Task: estimate the r2SCAN result for Ca3Hf2ZrAs6 (C2/m).
Answer: average interband ε₂ between 800 and 2500 nm 9.2

Task: estimate the r2SCAN result for cubic Laves phase Rh2Pu.
Answer: mean atomic volume 17.7 A^3/atom
As measured, it has a volume of 17.49 Å³/atom (diffraction).

Task: estimate the r2SCAN result for Al2Pt7Sr3 (R-3m).
Answer: hyperbolic window width 0.00 eV and average interband ε₂ between 800 and 2500 nm 46

Q: What does r²SCAN+rVV10 give for Fr2RuBr6 (Fm-3m)?
A: The effective valence band density of states (300 K) is 9.8e+20 cm⁻³, the E(VB) − E(VB−1) in the spin channel of the valence-band maximum is 0.56 eV and the energy offset to the valence-band maximum of the other spin channel is 0.52 eV.

Task: estimate the r2SCAN result for Ga2Sr2SiO7 (P2_1).
Answer: bulk modulus 99 GPa

Task: estimate the r²SCAN+U result for CrBF5 (C2/c).
Answer: bulk modulus 13 GPa

Task: estimate the r2SCAN result for Nb5Ni (Cmmm).
Answer: ωp 3.99 eV, rms band velocity at the Fermi level 3.57 ×10⁵ m/s, ρ0λ product 12.2 ×10⁻¹⁶ Ω m², plasma frequency along the direction where it is lowest 3.52 eV, largest intraband plasma frequency 4.70 eV and ρλ product along the best axis 9.26 ×10⁻¹⁶ Ω m²

Q: What does r2SCAN give for Ni5V3 (Cmmm)?
A: The mean atoms-in-molecules (AIM) charge on V is 0.91 e and the mean atoms-in-molecules (AIM) charge on Ni is -0.54 e.

Q: What does r2SCAN give for PuCrCdO6 (P-31c)?
A: The effective valence band density of states (300 K) is 1.2e+20 cm⁻³, the E(VB) − E(VB−1) in the spin channel of the valence-band maximum is 0.00 eV and the energy offset to the valence-band maximum of the other spin channel is 1.29 eV.

Q: What does r²SCAN+rVV10 give for Ge2AsS2 (C2/m)?
A: The ε2 at 3 eV excluding the intraband (Drude) term is 9.7 and the ε2 at 5 eV excluding the intraband (Drude) term is 12.

Task: estimate the r2SCAN result for the 193Ir nuclear gamma resonance (NGR) spectrum of IrNiCaP2 (I-4m2).
Answer: Ir IS vs. Ir metal -0.44 mm/s

Q: What does r²SCAN+U give for PuTlKCl6 (Cc)?
A: The saturation magnetisation μ_0M_s is 0.17 T.